NbMnB4 (space group No. 47); SCAN; net magnetic moment μ 0.00 μB per atom
ScAlN2 (space group No. 166); SCAN (remark: doubtful: it includes the strain energy of another functional's geometry); heat of formation -1.75 eV/atom
ScAl2N3 (space group No. 156), +2% (0001) biaxial strain; GGA-PBE; average volume per atom 12.3 Å³ per atom
cubic SrTiO3 (space group Pm-3m), +2.4% uniaxial strain along [111]; SevenNet-0 (machine-learned potential); average volume per atom 12.4 Å³ per atom; vs lab value: unstrained SrTiO3 (Pm-3m): volume 11.91 Å³/atom (diffraction)
MnFeBr4, nanosheet, uniaxially strained in-plane by +4%, normal to a shortest lattice vector; GGA-PBEsol; lateral strain ε_lat (in-plane) -0.918 %
SrHfSb2S2 (space group No. 99); PET-OMAD-S (machine-learned potential); heat of formation -1.04 eV/atom
PbTaCSn (space group P3m1); GGA-PBEsol; electronic DOS in a window of about ±0.2 eV centered on the Fermi energy 0.651 states/eV per atom; Fermi-surface average of vF 4.202 10⁵ m/s
H4FeO2Cl2 (space group No. 12), +0.5% (010) biaxial strain; GGA-PBEsol; max. atomic spin moment ms 3.275 μ_B; elastic strain energy 0.056 meV/atom; mean in-plane stress σ∥ (positive = tensile) 0.191 GPa
SnSi3CGe3 (space group No. 6), +2% (001) biaxial strain; r²SCAN; electronic DOS in a window of about ±0.2 eV centered on the Fermi energy 0.114 states/eV per atom; elastic strain energy 8.220 meV/atom; mean in-plane stress σ∥ (positive = tensile) 3.296 GPa
RhCo (space group No. 166); PW91 (remark: not the ground state); electronic DOS in a window of about ±0.2 eV centered on the Fermi energy 1.509 states/eV per atom; Fermi-surface average of vF 3.709 10⁵ m/s; spin polarisation near the Fermi level -7.35 %; max. atomic spin moment ms 1.639 μ_B
GeSSe, nanosheet, fixed SnSSe cell; GGA-PBE; calculated band gap 0.51 eV
Sr2SnZrO6 (space group P4/mmm), at 3 GPa; GGA-PBEsol; average volume per atom 13.4 Å³ per atom
Ba2FeNbO6 (space group No. 38), alternating spin-up and spin-down (001) planes; GGA-PBE; average volume per atom 13.8 Å³ per atom
PbCd5Se6 (space group P3m1); GGA-PBE; unit cell dimension a 4.410 Å; c 22.38 Å; crystal density 5.475 g/cm^3; avg. NN distance rNN 2.707 Å
Sn2GeN4 (space group No. 11); r²SCAN; unit cell dimension a 8.539 Å; unit-cell edge length b 3.309 Å; c 8.608 Å; crystal density 5.723 g/cm^3; avg. NN distance rNN 1.920 Å; interaxial angle β in the conventional cell 119.1 degrees
TaCoAl10 (space group No. 148), -1.6% (0001) biaxial strain; WC; electronic DOS in a window of about ±0.4 eV centered on the Fermi energy 0.353 states/eV per atom